First-principles data

Ba2CuMnF9 in P21 by PBE+U -> volume per atom 16 Å³ per atom
Hf2TiC3 in P2/m, under biaxial strain of -1.2% in the (001) plane by PET-OMat-S (machine-learned potential) -> volume per atom 12 Å³ per atom
face-centered cubic Al, at a pressure of 4 GPa by DFT (r2SCAN) -> volume per atom 15 Å³ per atom [measured: Al (Fm-3m) at ambient pressure: volume = 16.41 Å³/atom (diffraction)]
InTl2GaSe4 in P2/m, under biaxial strain of +0.5% in the (001) plane by DFT (PBEsol) -> volume per atom 25 Å³ per atom
Na3Cr4O8 in Pmmn by PBE+U -> volume per atom 11 Å³ per atom
HfNb3Al2C2 in P3m1 by DFT (r2SCAN) -> volume per atom 15 Å³ per atom
GeSi3C4 in P3m1, under uniaxial strain of +1.5% in the [0001] direction by GFN1-xTB (tight binding) -> volume per atom 12 Å³ per atom
Sr2NbTiO6 in P4/mmm by DFT (PBEsol) -> volume per atom 12 Å³ per atom
TaNbO5 in P21/m by PET-OMat-S (machine-learned potential) -> volume per atom 14 Å³ per atom
MnFe2CoNi8 in Pmm2, under biaxial strain of -0.8% in the (010) plane by PET-OMat-S (machine-learned potential) -> volume per atom 11 Å³ per atom
Co3Ni4Sn4 in P3m1 by SevenNet-0 (machine-learned potential) -> volume per atom 15 Å³ per atom
Cd4ZnTe5 in Imm2, under biaxial strain of -2% in the (001) plane by DFT (PBE) -> volume per atom 34 Å³ per atom
TiSiC2 in Cm, under biaxial strain of +1.6% in the (001) plane by PET-OMat-S (machine-learned potential) -> volume per atom 12 Å³ per atom
Ta3WSi8 in C2 by DFT (PBEsol) -> volume per atom 14 Å³ per atom
w-BN in P63mc, under uniaxial strain of +3% in the [0001] direction by non-SCC DFTB (tight binding) -> volume per atom 7 Å³ per atom [measured: unstrained BN (F-43m): volume = 5.91 Å³/atom (diffraction)]
KCrAs2O7 in C2 by PET-OMat-S (machine-learned potential) -> volume per atom 19 Å³ per atom
Hf3Ge3N8 in Imm2 by MACE-MPA-0+D3(BJ) (machine-learned potential) -> volume per atom 12 Å³ per atom
ZnSnSi2O7 in C2 by DFT (PBE) -> volume per atom 12 Å³ per atom
Sn3Si5 in P3m1 by LAK -> volume per atom 26 Å³ per atom
La2PbS4 in I-42d, under uniaxial strain of -3% in the [110] direction by DFT (PBE) -> volume per atom 24 Å³ per atom
B1 RbCl, at a pressure of 1.5 GPa by DFT (r2SCAN) -> volume per atom 34 Å³ per atom [measured: RbCl (Fm-3m) at ambient pressure: volume = 35.63 Å³/atom (diffraction)]
Mn6SiSnC2 in P4/mmm by DFT (LDA) -> volume per atom 11 Å³ per atom
BaTi2O5 in C2, under biaxial strain of -2.4% in the (100) plane by PET-OMat-S+D3(BJ) (machine-learned potential) -> volume per atom 12 Å³ per atom [measured: unstrained BaTi2O5 (C2): volume = 12.70 Å³/atom (293 K, diffraction)]
HfWO5 in Pc by DFT (PBE) -> volume per atom 14 Å³ per atom